| Compound | Symmetry | System | Functional | Cell volume per atom [Å^3/atom] | measured |
|---|---|---|---|---|---|
| PbGe₃Si₈ | P3m1 | - | r2SCAN | 22 | - |
| RuPt2Zn | P4/mmm | - | PBEsol | 14 | - |
| high-pressure clinoenstatite (magnesium metasilicate) | - | - | MS1 | 10 | MgSiO3 (Pbca): volume 10.41 Å³/atom (diffraction) |
| CdZnZrLa | I4/mmm | - | PBEsol | 23 | - |
| W2N | P63/mmc | -0.8% biaxial strain in the (0001) plane | PBEsol | 12 | - |
| Cs₂Ge₂O₃ | R3̄m | - | LDA | 22 | - |
| HgLaCsBr₆ | P312 | at 1 GPa | LAK | 39 | - |
| Ta4Re | R-3m | - | AM05 | 17 | - |
| TaYGe | P4/nmm | - | HSE06 | 21 | - |
| GaInAg₂GeO₆ | C2 | - | vdW-DF3-opt1 | 14 | - |
| TiPt2Se5Te | Cm | at 6 GPa | r2SCAN+D3(BJ) | 21 | - |
| W₅Cr₄V₃ | Imm2 | - | PBEsol | 14 | - |
| Ba2TiPtO6 | Fm-3m | - | PET-OMat-S (machine-learned potential) | 13 | - |
| Pt₂B | P4/mmm | - | r2SCAN+rVV10 | 13 | - |
| CrBa₂SbO₆ | Fm3̄m | - | PET-OMat-S (machine-learned potential) | 14 | - |
| Sc₂CAs | P6₃/mmc | - | HSE06 | 16 | - |